First-principles data

Q: What does PBE give for Ti4AlC2Bi (P-6m2) (remark: doubtful: it includes the strain energy of another functional's geometry)?
A: The formation energy is -0.62 eV/atom.

Q: What does PBE give for Fe2HfW (Pmmm, orthorhombic) (using the HfWRu2 cell parameters)?
A: The density of states within about 0.2 eV of the Fermi level is 0.993 states/eV per atom, the mean Fermi velocity is 2.689 10⁵ m/s, the spin polarisation near the Fermi level is 37.96 % and the largest spin moment on one atom is 1.417 μB.

Q: What does PBE+D3(BJ) give for moncheite (PtTe2)?
A: The density of states within about 0.2 eV of the Fermi level is 0.417 states/eV per atom, the mean Fermi velocity is 5.872 10⁵ m/s, the Drude plasma energy (mean over directions) is 4.987 eV, the Drude plasma energy (in the basal plane) is 5.182 eV, the Drude plasma energy (along c) is 4.574 eV and the resistivity times mean free path, ρλ (mean over directions) is 15.49 10⁻¹⁶ Ω m².
Experiment gives it a plasma energy of 3.43 eV (in the basal plane, 10 K, Drude-Lorentz fit to infrared conductivity) and a plasma energy of 3.43 eV (in the basal plane, at 10 K, from infrared reflectivity, on a single crystal).

Q: What does PBEsol give for Ag2NbO6V (Fm-3m, cubic) (using the Na2VNbO6 cell parameters)?
A: The calculated band gap is 0.35 eV.

Q: What does LDA give for Ta (Im-3m) (remark: doubtful)?
A: The density of states within about 0.2 eV of the Fermi level is 1.285 states/eV per atom, the elastic constant C11 is 297.0 GPa and the elastic constant C12 is 177.2 GPa.
In the lab, it shows a C11 of 260.23 GPa (cubic, single crystal, 298 K) and a C12 of 157.4 GPa (single crystal, 298 K).

Q: What does PBE give for PtNi3Pb2Si2 (Pm)?
A: The density of states within about 0.2 eV of the Fermi level is 0.377 states/eV per atom.

Task: estimate the r2SCAN+rVV10 result for Nb2S5 (P2/m, monoclinic) (pressurized to 3 GPa).
Answer: volume 23.5 Å³/atom

Q: What does GFN1-xTB (tight binding) give for WMo3S8 (P-6m2) (remark: doubtful: it relaxed to a cell whose proportions differ from the given one's by over 8%)?
A: The mean electron effective mass is 0.90 m_e.

Task: estimate the HSE06@PBE result for tetragonal SrC2 (I4/mmm) (+1% uniaxial strain along [001]).
Answer: calculated band gap 2.92 eV

Task: estimate the MACE-MPA-0 (machine-learned potential) result for TaCrH (Amm2).
Answer: formation energy 0.01 eV/atom

Q: What does revPBE give for Ta2NbN3 (R32)?
A: The calculated band gap is 0.00 eV.

Q: What does PET-OMat-S (machine-learned potential) give for GeN2Zn (P3m1, trigonal) (using the ZnSiN2 cell parameters)?
A: The lowest optical phonon at the zone centre (negative if imaginary) is 85.42 cm⁻¹.